DFT results

1. LiZn4P3 (space group Cm): HSE06 calculated E_g (direct) 1.72 eV
2. LiHF2 (space group Pmn21): HSE06 calculated E_g (direct) 10.10 eV, theoretical density 1.93 g/cm^3 [expt.: LiHF2 (R-3m): density = 2.22 g/cm³]
3. BaI2O6 (space group R3): HSE06 calculated E_g (direct) 4.42 eV
4. K2TeS2 (space group Imm2): r²SCAN+rVV10 calculated E_g (direct) 1.14 eV
5. HgIn2S4 (space group I-4): r2SCAN calculated E_g (direct) 1.54 eV [expt.: HgIn2S4 (Fd-3m): smallest direct gap = 1.75 eV (optical reflection)]
6. defect chalcopyrite HgAl2Se4 (space group I-4): HSE06 calculated E_g (direct) 2.41 eV
7. Ga2S3 (space group C2): HSE06 calculated E_g (direct) 2.92 eV [expt.: Ga2S3 (monoclinic, Cc): band gap = 3.05 eV (single crystal, 300 K, thermoreflectance)]
8. KTiO4B (space group P3): HSE06 calculated E_g (direct) 4.99 eV
9. CdCa2Sb2 (space group Cmc21): HSE06 calculated E_g (direct) 1.24 eV, theoretical density 4.81 g/cm^3
10. PbB2O4 (space group R-3): HSE06 calculated E_g (direct) 5.19 eV, calculated E_gap with SO coupling 4.33 eV
11. NdPb2LiS4 (space group Cmmm): HSE06 (remark: 4f levels left out) calculated E_g (direct) 1.28 eV
12. PbKHS2 (space group R3m): HSE06 calculated E_g (direct) 3.06 eV
13. CdMg5Te2O12 (space group P1): PBE0 calculated E_g (direct) 5.29 eV, theoretical density 4.94 g/cm^3
14. BaN6 (space group C2/m): HSE06 calculated E_g (direct) 3.82 eV, theoretical density 2.89 g/cm^3, signed distance to the hull of all other phases (positive above) 129 meV/atom [expt.: BaN6 (P21/m): density = 3.22 g/cm³]
15. CsZnSb2 (space group P21/c): HSE06 calculated E_g (direct) 1.46 eV
16. V2O5 (space group P-1): r2SCAN calculated E_g (direct) 1.99 eV [expt.: V2O5 (Pmmn): smallest direct gap = 2.3 eV (powder, diffuse reflectance)]